Formula & Space group & Theory & G_iso [GPa] & Polycrystalline Young's modulus E [GPa] & Isotropic transverse contraction ratio & C11 [GPa] & C12 [GPa] & C13 [GPa] & experiment \\
\hline
chalcopyrite CuInSe2 & I-42d & r²SCAN & 23.4 & 62.3 & 0.331 & 79.5 & 51.9 & 52.2 & shear modulus 21.81 GPa (polycrystal, 295 K, from pulse-echo speeds of sound), Young's modulus 68.8 GPa (chalcopyrite, ultrasound), Poisson's ratio 0.35 (polycrystal, 295 K, from pulse-echo speeds of sound) \\
C15 HfV2 & Fd-3m & LAK & 52.1 & 137 & 0.316 & 194 & 61.8 & 106 & Poisson's ratio 0.37 (300 K, ultrasonic), C11 128 GPa (Laves C15, 200 K), C12 102 GPa (Laves C15, 200 K) \\
AlB2-type B2Ti & - & vdW-DF-cx & 261 & 586 & 0.122 & 656 & 69.4 & 110 & shear modulus 230 GPa (300 K), Young's modulus 560 GPa (298 K), Poisson's ratio 0.11 (AlB2 type), C11 660 GPa (single crystal, dynamic resonance), C12 48 GPa (single crystal, dynamic resonance), C13 101 GPa (hexagonal) \\
rock-salt TaC & Fm-3m & SCAN & 233 & 571 & 0.226 & 774 & 135 & 135 & shear modulus 221 GPa, Young's modulus 560 GPa, Poisson's ratio 0.24 (experiment of Brown et al. 1966), C11 550 GPa (B1, single crystal, neutron data), C12 150 GPa (B1, single crystal, neutron data) \\